Computed values

formula	space group	case	theory	remark	result	expt.
NbO8TiV2	Imm2	-	MACE-MPA-0 (machine-learned potential)	-	atomic volume 11.1 Å3/atom	-
F4MnNa2	I4/mmm	-	DFT (LDA)	-	magnetic moment 0.00 μB per atom	-
AgH2Li	I4_1/amd	-	PET-MAD-S 1.6 (machine-learned potential)	doubtful: it relaxed to a cell whose proportions differ from the given one's by over 8%	atomic volume 9.5 Å3/atom	-
AgF6K2Ni	Fm-3m	-	PBE+U	-	magnetic moment 0.10 μB per atom	-
C2GePb3	P3m1	-	DFT (LDA)	-	density 9.287 g/cc; mean nearest-neighbor separation 2.406 Å; cell length a 3.664 Å; cell length c 22.10 Å; average distance from the Pb site to its first coordination shell 2.411 Å	-
NbO6Sr2Ti	P4/mmm	biaxially strained by -1% in the (001) plane	DFT-PBEsol	-	relative change in the (001) interplanar spacing 0.536 %	-
CNSc	C2/m	-	MACE-MPA-0 (machine-learned potential)	-	formation energy per atom -0.54 eV per atom	-
GeHfO6Si	P2	-	HSE06@PBE	-	computed minimum direct band gap 6.246 eV	-
InBP2	R3m	-1.2% biaxial strain in the (0001) plane	DFT (LDA)	-	computed electronic band gap 0.00 eV	-
Ni7PdSi8	Cm	-	PW91	-	average DOS within approximately ±0.4 eV of the Fermi level 0.275 states/eV per atom	-
ordered Sn0.5Ge0.5O2	Cmmm	+3% uniaxial deformation along [100]	DFT-PBE	-	computed electronic band gap 0.82 eV	-
O6PbSn2Sr	Pmm2	-	DFT-r2SCAN	-	effective mass of electrons 0.25 m₀	-
O4TiV	I-4m2	I-4m2 starting geometry	WC	-	magnetic moment 0.16 μB per atom	-
Pd2Ga	P-62m	-	DFT-PBEsol	-	atomic volume 14.4 Å3/atom	Pd2Ga (Pnma): volume 14.43 Å³/atom (295 K, diffraction)
stannite CuInSe4Zn2	-	pressure: 2 GPa	DFT-HSE06	-	computed minimum direct band gap 1.405 eV	-
InN6Sc2Y3	P3m1	-	DFT-PBE	-	formation energy per atom -1.41 eV per atom	-